Compound  Space group  System  expt.  Theory  Remark  Result
SiGe  P-6m2  -  Si0.5Ge0.5 (diamond-type random alloy, Fd-3m): highest zone-centre phonon 490 cm⁻¹ (film, 300 K, Raman scattering)  r²SCAN  without LO-TO splitting  highest phonon wavenumber at q = 0 (without LO–TO splitting) 469 cm^-1
CrFe5Pt  R3m  -  -  SOGGA11  doubtful: it includes the strain energy of another functional's geometry  formation enthalpy 0.12 eV atom⁻¹
Pt$_6$CrV  #187  -  -  HISS  doubtful: the cells may be in different spin or electronic states, so their differences needn't come from the stated change  volume 15.1 Å3/atom
Ag2CuPO4  P1  +1.6% uniaxial strain along [001]  -  BEEF-vdW  -  average electron effective mass 0.91 m₀
ZnMgBa$_2$As$_4$  #119  -  -  PET-MAD-S 1.6 (machine-learned potential)  -  volume 25.8 Å3/atom
Pb$_2$SrN$_2$  #164  -  -  r²SCAN  -  volume 21.1 Å3/atom
Co2S  Cmcm  +3% shear strain between [001] and [100]  -  rev-vdW-DF2  -  density of states within about 0.2 eV of the Fermi energy 1.042 states/eV per atom; strain-induced change in total energy 4.644 meV atom⁻¹; σ$_{shear}$ 3.563 GPa
CIN  #160  -  -  r2SCAN+D3(BJ)  -  average electron effective mass 0.91 m₀
RbCrVCl6  P-31m  -  -  GGA-PBEsol  -  highest spin moment of any atom 3.203 μB; ΔE vs. P312 order 22.75 meV atom⁻¹
dicobalt nitride (Co$_2$N)  #58  -  -  GGA-PBEsol  -  formation enthalpy -0.06 eV atom⁻¹
Zr$_2$SrBaO$_6$  #121  -  -  GGA-PBEsol  doubtful  direction-averaged hole mass m$_h$ (harmonic mean) 2.408 m₀
PdTa2O6  P-421m  -  -  r²SCAN  -  density ρ 8.621 g/cm^3; mean nearest-neighbor separation 1.934 Å; lattice constant a 4.751 Å; cell length c 9.633 Å
β-manganese monoboride  -  +1.5% biaxial strain in (010), no Poisson relaxation  -  PBEsol+DMFT  -  highest long-lived on-site d-electron moment in the paramagnetic (PM) phase 1.367 μB; instantaneous d-shell moment (maximum over sites) 2.314 μB; effective mass enhancement 3.208
zinc metasilicate (ZnSiO$_3$)  #155  -1.5% isotropic strain within the (0001) plane  -  PBEsol+D3  doubtful  direction-averaged hole mass m$_h$ (harmonic mean) 1.266 m₀
Pb$_3$Sn$_3$S$_2$Te$_4$  #6  -  -  HSE  -  calculated minimum direct band gap 0.345 eV
NbAlCo  P63/mmc  -  -  HSE  -  VRH Poisson's ratio 0.345; polycrystalline longitudinal sound velocity 6.366 km/s; polycrystalline transverse sound velocity 3.093 km/s; Debye temperature derived from elastic moduli 430.3 K
Zr2WRu3Si3  Amm2  +3% biaxial strain in the (001) plane  -  DFT-LDA  -  density of states within about 0.2 eV of the Fermi energy 0.632 states/eV per atom
Ni2Al  I4/mmm  -  -  DFT-LDA  -  density of states within about 0.2 eV of the Fermi energy 0.599 states/eV per atom; mean carrier speed at the Fermi energy 4.101 10⁵ m/s
Sc3Sb2Se  Immm  -  -  PET-OMAD-S (machine-learned potential)  -  lowest optical-branch frequency at the BZ center (negative for an imaginary mode) 57.36 cm^-1
Sn$_3$Ag$_2$GeTe$_6$  #12  -  -  SOGGA  -  density of states within about 0.4 eV of the Fermi energy 0.355 states/eV per atom
TiCo₂CuAlGa  Pmm2  Pmm2 chemical order, 0% hetero-pairs  -  PET-OMat-S (machine-learned potential)  -  energy difference ΔE with respect to the Pmm2 arrangement having 50% dissimilar-atom pairs -2.278 meV atom⁻¹
ZnPd$_2$Y  #166  -  -  r²SCAN  -  density ρ 8.185 g/cm^3; mean nearest-neighbor separation 2.688 Å; lattice constant a 4.386 Å; cell length c 13.41 Å; smallest separation between any palladium atom and another atom 2.618 Å
FePSe  #14  uniaxially strained by -1.5% along [001]  -  B1WC  -  calculated minimum direct band gap 1.664 eV
rhombohedral phosphorus  -  -  P (yellow, I-43m): refractive index 2.1168  r2SCAN+D3(BJ)  -  spectral reflectance at 589 nm 60.80 %; optical constant n at 589 nm 4.624; extinction coefficient at 589 nm 3.944; optical constant n at 193 nm 1.466; extinction coefficient at 193 nm 3.333